Compound	Space group	Case	experiment	Theory	Volume per atom [Å³ per atom]
W3MoSe4Te4	Cm	-1% uniaxial strain along [100]	-	r2SCAN+D3(BJ)	23
Cu2Al3	P-3m1	biaxially strained by +1.6% in the (10-10) plane	-	DFT (PBEsol)	15
tin(IV) oxide	Fd-3m	uniaxial strain ε = -1.2% along [110]	unstrained SnO2 (P42/mnm): volume 11.91 Å³/atom (diffraction)	rigid-ion Morse (force field)	15
BaCa2CdSi2O8	P-3m1	-	-	SevenNet-0 (machine-learned potential)	14
Ti4AlGaC2	P-6m2	-	-	DFT (PBEsol)	13
GaGe	F-43m	-	-	PET-OMat-S (machine-learned potential)	25
MnRhAs	P-62m	magnetic configuration: parallel	MnRhAs (P-62m): volume 15.02 Å³/atom (diffraction)	DFT (PBEsol)	14
wurtzite-derived Mg2PN3	-	uniaxial strain ε = -2.4% along [010]	unstrained Mg2PN3 (Cmc21): volume 10.87 Å³/atom (diffraction)	DFT (r2SCAN)	11